Simulation summary

Calculations on CdZn3O4 (R3m) with r2SCAN+D3(BJ)-ATM yield a harmonic average of the effective mass of holes over crystal directions of 0.425 m0.
With AM05, we obtain for orthorhombic Ga2AlAs3 (gallium aluminum arsenide) (C222_1) a harmonic average of the effective mass of holes over crystal directions of 0.135 m0.
Calculations on monoclinic Rb2TlInTe2 (rubidium thallium indium telluride) (Pm) with PBEsol+D3(BJ) yield a harmonic average of the effective mass of holes over crystal directions of 0.690 m0.
Calculations on Hg3Zn4Te7 (I-4m2) with GGA-PBEsol (remark: doubtful: the gap is so narrow that the bands may be inverted) yield a harmonic average of the effective mass of holes over crystal directions of 0.051 m0.
With r2SCAN+rVV10, we obtain for trigonal Sn2NiF6 (tin nickel fluoride) (P-3) a harmonic average of the effective mass of holes over crystal directions of 3.220 m0 and a maximum spin magnetic moment on a single atom of 1.743 Bohr magnetons.
Calculations on orthorhombic Rb3NaCuI5 (rubidium sodium copper iodide) (Imm2) with AK13 (remark: doubtful) yield a harmonic average of the effective mass of holes over crystal directions of 1.504 m0.
Calculations on Y4Te3S4 (C2/m) with r²SCAN (remark: doubtful) yield a harmonic average of the effective mass of holes over crystal directions of 0.616 m0.
With GGA-PBEsol, we obtain for triclinic KTlCu2BrCl3 (P1) a harmonic average of the effective mass of holes over crystal directions of 1.746 m0, a modulus of rigidity (Hill average) of 4.69 GPa, a Young's modulus (Voigt–Reuss–Hill average) of 12.52 GPa, an ω_max(Γ) of the simulation cell of 386.0 1/cm, a KTlCu2Cl4–KTlCu2Br4 mixing energy (I222 endmembers as reference) of 2.291 meV/atom and a polycrystalline Poisson's ratio ν (Hill average) of 0.334.
Calculations on orthorhombic CuSbTe2 (Pnma) with vdW-DF2 yield a harmonic average of the effective mass of holes over crystal directions of 0.730 m0.
With HLE17, we obtain for orthorhombic ordered Cs0.25K0.75Cl (Cmmm) (remark: doubtful) a harmonic average of the effective mass of holes over crystal directions of 2.674 m0.
Calculations on BaCdO2 (P3121) with GGA-PBEsol (remark: doubtful) yield a harmonic average of the effective mass of holes over crystal directions of 5.317 m0.
Calculations on orthorhombic ScLu2TaO7 (scandium lutetium tantalum oxide) (Cmcm) with HSE yield a harmonic average of the effective mass of holes over crystal directions of 1.568 m0.
With OFR2, we obtain for K2TlGaSe6 (Cm) (remark: doubtful: the gap is so narrow that the bands may be inverted) a harmonic average of the effective mass of holes over crystal directions of 0.399 m0.
Calculations on orthorhombic ordered KLi2As0.5Sb0.5 (Pmm2) with BLYP (remark: doubtful) yield a harmonic average of the effective mass of holes over crystal directions of 0.373 m0.
With r²SCAN, we obtain for monoclinic ordered PtGeTe0.5S0.5 (P2_1) a harmonic average of the effective mass of holes over crystal directions of 0.219 m0, an ω_max(Γ) of the simulation cell of 302.5 1/cm and a PtGeTe–PtGeS mixing energy (P213 endmembers as reference) of 65.56 meV/atom.
Calculations on monoclinic SrCO3 (P2_1/m) with GGA-PBEsol yield a harmonic average of the effective mass of holes over crystal directions of 1.934 m0, a modulus of rigidity (Hill average) of 27.65 GPa, a Young's modulus (Voigt–Reuss–Hill average) of 72.13 GPa, an ω_max(Γ) of the simulation cell of 1455 1/cm, a polycrystalline Poisson's ratio ν (Hill average) of 0.304 and a longitudinal sound velocity vl (polycrystalline) of 5.136 km/s. Experimentally, SrCO3 (Pnma) has a longitudinal speed of sound of 5.3 km/s (isotropic average from Brillouin elastic constants). Experimentally, SrCO3 (strontianite (aragonite type), Pnma) has a shear modulus of 32 GPa (single crystal, 298 K, from single-crystal stiffnesses, Brillouin spectroscopy).
With GGA-PBEsol, we obtain for rhombohedral ordered Mg0.2Cd0.2Zn0.6S (R3m) a harmonic average of the effective mass of holes over crystal directions of 0.528 m0, a modulus of rigidity (Hill average) of 25.33 GPa, a Young's modulus (Voigt–Reuss–Hill average) of 67.71 GPa, a single-crystal elastic constant C11 of 103.8 GPa and a single-crystal elastic constant C12 of 53.24 GPa.
Calculations on trigonal SrMg2SbBi (P3m1) with r²SCAN yield a harmonic average of the effective mass of holes over crystal directions of 0.220 m0, a modulus of rigidity (Hill average) of 27.33 GPa, a Young's modulus (Voigt–Reuss–Hill average) of 66.61 GPa, a single-crystal elastic constant C11 of 78.36 GPa and a single-crystal elastic constant C12 of 23.95 GPa.
With HSE, we obtain for monoclinic Sr6Te5Se (C2/m) a harmonic average of the effective mass of holes over crystal directions of 0.373 m0.
Calculations on hexagonal BaPdO3 (barium palladium oxide) (P6_3/mmc) with WC (remark: doubtful) yield a harmonic average of the effective mass of holes over crystal directions of 2.570 m0.
With r2SCAN+rVV10, we obtain for SnZnS2 (R3m) a harmonic average of the effective mass of holes over crystal directions of 0.582 m0.
With r²SCAN, we obtain for tetragonal Sr2F2ClBr (P4mm) (remark: doubtful) a harmonic average of the effective mass of holes over crystal directions of 1.675 m0.
With rVV10, we obtain for trigonal Ir4SO3Cl4 (P3m1) a harmonic average of the effective mass of holes over crystal directions of 1.630 m0, a modulus of rigidity (Hill average) of 24.26 GPa, a Young's modulus (Voigt–Reuss–Hill average) of 63.03 GPa, a single-crystal elastic constant C11 of 146.1 GPa, a single-crystal elastic constant C12 of 40.17 GPa and a single-crystal elastic constant C13 of 41.83 GPa.
Calculations on tetragonal Mg2AgAlS4 (magnesium silver aluminum sulfide) (I-42m) with v2-sregTM yield a harmonic average of the effective mass of holes over crystal directions of 1.789 m0.